DFT results

1. Al8La3Ba in P3m1: PET-MAD-S 1.6 (machine-learned potential) heat of formation -0.43 eV/atom
2. AlPd2Nb in P4/mmm, at 6 GPa: r2SCAN D(E) averaged from about 0.2 eV below to about 0.2 eV above EF 0.549 states/eV per atom, average Fermi velocity 5.003 10⁵ m/s
3. MgCdSSe in P3m1: r2SCAN heat of formation -1.16 eV/atom
4. BGa4P4Sb in R3m: PBEsol heat of formation -0.09 eV/atom
5. InAgAuPt in P42/mmc: PBEsol theoretical VBM–CBM gap 0.00 eV
6. Fe3ZnC in Pm-3m: r2SCAN D(E) averaged from about 0.4 eV below to about 0.4 eV above EF 0.786 states/eV per atom, DOS spin polarization near EF -59.18 %, max. atomic spin moment ms 2.397 μ_B
7. CsGaSe2 in C2/c: PET-OMat-S+D3(BJ) (machine-learned potential) incompressibility 15 GPa
8. RuCrVTa in P4mm: PBEsol D(E) averaged from about 0.2 eV below to about 0.2 eV above EF 0.468 states/eV per atom, average Fermi velocity 3.401 10⁵ m/s, G_Hill 101.1 GPa, Young's modulus E in the Hill approximation 268.3 GPa, single-crystal elastic constant C11 456.7 GPa, single-crystal elastic constant C12 141.6 GPa
9. VTaN2 in P-6: LDA atomic volume 10.2 Å^3/atom
10. 8H-SiC in P63mc: GFN1-xTB (tight binding) atomic volume 11.3 Å^3/atom [experiment: volume 10.34 Å³/atom (8-layer polytype, diffraction)]
11. AlIr2ZrCa in I-4m2: HSE06 incompressibility 128 GPa
12. KF2 in R-3m: PBEsol lowest q = 0 optical phonon frequency ν_opt (minus sign if imaginary) 57.77 cm⁻¹, average high-frequency dielectric constant 2.560
13. ZnInAlTe4 in I-4: PET-MAD-S 1.6 (machine-learned potential) heat of formation -0.56 eV/atom
14. Cu2Y2Zn2As3P in Cm: r2SCAN atomic volume 19.0 Å^3/atom
15. ZnLaAsN in R3m: PBEsol single-crystal elastic constant C13 58.74 GPa, single-crystal elastic constant C33 87.92 GPa, single-crystal elastic constant C44 37.57 GPa, ħω_p (directional average) 3.360 eV, intraband plasma frequency ωp (E ∥ ab) 3.592 eV, Drude ħω_p (c-axis component) 2.840 eV
16. Ge3Pb2C3 in Fmm2: PBEsol (remark: without LO-TO splitting) highest-frequency Γ mode without LO–TO splitting 615 cm⁻¹
17. La2Mg3Sr in P4/mmm: r2SCAN ρλ along the c-axis 29.47 10⁻¹⁶ Ω m²
18. Pt2TiS2Se4 in P3m1, at 4 GPa: GFN1-xTB (tight binding) D(E) averaged from about 0.2 eV below to about 0.2 eV above EF 1.115 states/eV per atom
19. TaZrPb2O6 in R3m: HSE06 (remark: doubtful: a missing or small moment may come from starting with too little spin, or none) theoretical VBM–CBM gap 0.00 eV
20. SrYScTe4 in P2/m, +0.8% biaxial strain in the (001) plane: r2SCAN theoretical minimum direct band gap 1.006 eV
21. MnMg4Se2Te3 in Imm2: HSE06 (remark: not the ground state) theoretical VBM–CBM gap 2.45 eV
22. Lu2BaO4 in Cmcm: r2SCAN atomic volume 15.0 Å^3/atom
23. NbTiC2 in Pmmn: PET-OMAD-S (machine-learned potential) G_Hill 154.9 GPa, Young's modulus E in the Hill approximation 386.1 GPa, Voigt-Reuss-Hill Poisson ratio ν_VRH 0.246, speed of sound (longitudinal, polycrystalline) 8.391 km/s, aggregate shear-wave velocity VS 4.868 km/s, θD from elastic constants 735.3 K
24. PbCu5 in R32: PBEsol D(E) averaged from about 0.2 eV below to about 0.2 eV above EF 0.281 states/eV per atom